DFT results

Within r2SCAN, Fe4Ni5Zn [Pmmm] is found to have a formation energy of -0.1 eV per atom.
Within r2SCAN+rVV10, the (100) facet of AgCu2AsTe4 [I-4] is found to have an E_vac − E_F of 4.8 eV.
Lu4Hf3O12 [P-1] was studied in Boltzmann equation in r2SCAN, where its fractional contribution of intermode tunnelling to κ_ph at T = 300 K from the phonon Boltzmann equation in r2SCAN equals 20.69 %, its highest-to-lowest directional ratio of lattice thermal conductivity κ_l at 300 K obtained by solving the BTE with r2SCAN force constants equals 1.47, its lowest directional κ_L at 300 K (r2SCAN) equals 2.56 W/mK, its ⟨Γ/ω⟩ (phonon BTE, r2SCAN, 300 K) equals 2.70 % and its average lattice thermal conductivity at 300 K from the Boltzmann transport equation with r2SCAN equals 3.11 W/mK.
fergusonite LaNbO4 [C2/c] was studied in HSE06, where its computed VBM–CBM gap equals 5.4 eV. Experimentally, it has a band gap of 4.35 eV (monoclinic fergusonite, powder, UV-vis diffuse reflectance).
NaErTe2 [R-3m] was studied in r2SCAN+rVV10, where its bulk modulus K equals 35 GPa.
SrRh2Al10 [Cmcm] was studied in r2SCAN, where its ρ equals 4.35 g/cm³, its energy above the convex hull of competing phases equals -10 meV per atom, its cohesive energy equals 4.28 eV per atom and its DOS(E_F) equals 0.15 per eV per atom.
low clinoenstatite MgSiO3 was studied in r2SCAN, where its ρ equals 3.22 g/cm³, its energy above the convex hull of competing phases equals -7 meV per atom and its cohesive energy equals 6.04 eV per atom. When it is measured, the density is 3.2 g/cm³ (clinoenstatite).
Within HSE06, KTiPSe5 [C2/m] is found to have a computed VBM–CBM gap of 1.7 eV.
Within r2SCAN+rVV10, KInTe2 [I4/mcm] is found to have a net spin moment of 0.0 μB/atom.
Hf6O [R-3] was studied in the Boltzmann equation for a metal (r2SCAN, scaled by Ziman's formula, with PBEsol's spin-orbit correction), where its ρ_ph(77 K) from Ziman's formula (r2SCAN, with any SOC correction) equals 11.55 micro-ohm cm.
Within HSE06, KPO3 [Pnma] is found to have a net spin moment of 0.0 μB/atom.
Within r2SCANh, Al2Ge2O7 [C2/c] is found to have a static dielectric constant ε_0 of 7.
Within r2SCAN, Ag2MgMnO4 [P2/m] is found to have a maximum local magnetic moment of 2.55 μB, a saturation magnetization of 0.00 T and a min(E_non-FM) − E_FM of -3 meV per magnetic atom.
Within r2SCAN, CaIrB [Pnma] is found to have a formation energy of -0.5 eV per atom.
A15 Nb3Sb was studied in the Boltzmann equation for a metal (on r2SCAN's electron-phonon coupling, with PBEsol's spin-orbit correction), where its electron λ_mfp(300 K) equals 5.0 nm, its ρ_ph(300 K) equals 74.01 micro-ohm cm, its r2SCAN square-wire resistivity ρ (w = 8 nm, T = 300 K, any SOC correction included) equals 103.7 micro-ohm cm, its τ_Drude (300 K, r2SCAN, SOC-corrected where applicable) equals 12.7 fs, its resistivity anisotropy ρ_max/ρ_min (r2SCAN, with any spin-orbit correction) equals 1.00 and its ρ_ph(300 K) along the best-conducting direction (r2SCAN, SOC-corrected where applicable) equals 74.01 micro-ohm cm. Experimentally, Nb3Sb (Pm-3n) has a resistivity of 72 μΩ cm (single crystal, 300 K, four-probe ac).
GeC2O6 [Pa-3] (temperature: 300, mass of: Ge, mass: 47.9) was studied in Boltzmann equation in PET-MAD, on a structure that the potential relaxed and DFT didn't, with Ge's mass set to 47.9, where its average lattice thermal conductivity at 300 K from the Boltzmann transport equation (machine-learned potential, mass of one element changed) equals 5.12 W/mK, its largest principal value of the MLIP-BTE lattice thermal conductivity tensor at 300 K after mass substitution on one element equals 5.12 W/mK, its smallest principal value of the MLIP-based BTE lattice thermal conductivity tensor at 300 K with the mass of one element artificially altered equals 5.12 W/mK, its ratio of maximum to minimum directional lattice thermal conductivity at 300 K from the Boltzmann transport equation with a machine learning potential and a modified atomic mass for one element equals 1.00, its average κ_L at 300 K without isotope scattering (MLIP, BTE, one element's mass altered) equals 5.14 W/mK and its mean relative phonon linewidth at 300 K (BTE, machine-learning potential, one element's mass changed) equals 2.00 %.